Crystal & Symmetry & System & Method & Remark & Result & measured \\
\hline
V$_{2}$AlGaO$_{6}$ & R3 & - & vdW-DF2 & - & largest spin moment on one atom 1.799 μB & - \\
ordered InSe$_{0.5}$S$_{0.5}$ & R3m & sheet, 2 layers & r²SCAN+D3(BJ) & - & mean distance to the nearest neighbour 2.583 Å; height between the outermost atoms 13.42 Å; mean spacing of the layers 8.104 Å & - \\
ordered In$_{0.4}$Ga$_{0.6}$P & Imm2 & - & PBE & - & computed band gap 0.89 eV & In0.4Ga0.6P (alloy, F-43m): optical gap 1.85 eV (continuous film 3-3.5 nm thick on GaP(111), ion-implanted and annealed, light absorption edge extrapolation) \\
magnesium metasilicate perovskite & - & (001)-oriented surface, 4.8 Å film & LDA & - & ionization energy 6.33 eV & - \\
CdSe$_{2}$O$_{5}$ & C2/c & (001)-oriented surface, 10.4 Å film & PBEsol & - & electron affinity 3.47 eV & - \\
RuIr & P-6m2 & (11-20) surface, 5.4 Å film & PBEsol & - & work function 4.82 eV & - \\
ordered NiGe$_{0.5}$Si$_{0.5}$ & - & (100) film, about 9 Å thick, with Sn for the outermost Ge & LDA & - & work function 4.54 eV & - \\
ordered In$_{0.5}$Al$_{0.5}$N & P3m1 & neutral V$_\text{Al}$, 36-atom cell & PBEsol & doubtful: the moment doesn't fit the electron count, so bands are partly filled on this k-mesh & net spin moment of the cell 2.871 μB; largest spin moment on one atom 0.424 μB & - \\
germanium diselenide & P$\bar{3}$m1 & sheet, 2 layers & PBE+D3(BJ) & - & density of states within about 0.2 eV of the Fermi level 0.255 states/eV per atom & - \\
4H hexagonal silver & - & - & PW91 & - & density of states within about 0.2 eV of the Fermi level 0.264 states/eV per atom; mean Fermi velocity 13.97 10⁵ m/s & - \\
TiMo$_{3}$CN$_{3}$ & P3m1 & B$_\text{N}$ (site 2 of 6), 16.7% B & LDA & - & density of states within about 0.4 eV of the Fermi level 0.480 states/eV per atom & - \\
ordered MgI$_{1.25}$Br$_{0.75}$ & Cm & sheet, 2 layers & PBE+D3(BJ) & - & cleavage energy 0.21 J/m2 & - \\
In$_{2}$B$_{4}$N$_{3}$P$_{3}$ & Cm & - & PBE+D4 & - & computed band gap 0.00 eV & - \\
NiPd$_{3}$AgCuIn$_{2}$ & Pm & - & AM05 & - & density of states within about 0.4 eV of the Fermi level 0.445 states/eV per atom & - \\
ordered WSi$_{1.5}$Ge$_{0.5}$ & Amm2 & (010)-oriented surface, 9.1 Å film & r²SCAN+rVV10 & - & work function 4.44 eV & - \\
ReMo2WSe8 & #25 & - & PBE+D3(BJ) & - & density of states within about 0.4 eV of the Fermi level 0.226 states/eV per atom & - \\
WC-type niobium nitride & - & (11$\bar{2}$0)-oriented surface, 5.9 Å film & LDA & - & computed band gap 0.00 eV & bulk NbN (Fm-3m): band gap 0 eV (a metal, no gap) \\
TiSSe & P63mc & sheet, 2 layers & PBE & doubtful & electron affinity 5.90 eV & - \\
ordered AlP$_{0.8}$As$_{0.2}$ & R3m & - & HSEsol & - & computed smallest direct gap 3.037 eV & - \\
HgZn2Se3 & Imm2 & - & HSE06@PBE & - & computed band gap 1.30 eV & - \\
ZrGeSi4N8 & Pm & - & PBE & - & density 3.839 g/cm³; mean distance to the nearest neighbour 1.775 Å; lattice constant a 7.847 Å; lattice constant b 3.037 Å; lattice constant c 7.906 Å; β of the conventional cell 117.0 ° & - \\
ordered MoTe$_{0.5}$S$_{1.5}$ & Cm & sheet, 2 layers & PBE0@PBE & doubtful & ionization energy 4.68 eV & - \\
Bi2S3 & R-3m & sheet, 3 layers & rev-vdW-DF2 & - & ionization energy 6.21 eV & - \\
AgCuAl & Imm2 & (010)-oriented surface, 4.8 Å film & PBEsol & - & work function 4.30 eV & - \\
MoNi & P4/nmm & - & PET-OMat-S (machine-learned potential) & - & elastic constant C11 264.8 GPa; elastic constant C12 225.3 GPa; elastic constant C13 153.2 GPa; elastic constant C33 368.5 GPa; elastic constant C44 -530.4 GPa & - \\
body-centered cubic niobium & - & (001)-oriented surface, 6.6 Å film & revPBE & - & computed band gap 0.00 eV & bulk Nb (Im-3m): band gap 0 eV (a metal, no gap) \\
shandite-type Pd$_{3}$Pb$_{2}$S$_{2}$ & - & neutral V$_\text{Pd}$, 28-atom cell & PBEsol & - & largest shift of a host atom 0.351 Å & - \\
wurtzite GaN & P63mc & (10-10) surface, 11.2 Å film & RPBE+D3 & doubtful: it includes the strain energy of another functional's geometry & surface energy 1.77 J/m2 & - \\
tetragonal WSi2 & I4/mmm & (001) surface, 11.7 Å film & PBEsol & - & surface energy 2.82 J/m2 & - \\
ordered Sn$_{0.3}$Si$_{0.7}$ & I$\bar{4}$m2 & Al$_\text{Sn}$ (next to 4 Sn), 16.7% Al & LDA & - & density of states within about 0.4 eV of the Fermi level 0.133 states/eV per atom & - \\
ordered K$_{0.5}$Na$_{0.5}$H & P4/mmm & (110)-oriented surface, 7.7 Å film & PBEsol & doubtful: it includes the strain energy of another functional's geometry & surface energy 0.11 J/m2 & - \\
copper(II) selenide & P6$_{3}$/mmc & (10$\bar{1}$0)-oriented surface, 10.1 Å film & PBEsol & - & surface energy 0.72 J/m2 & - \\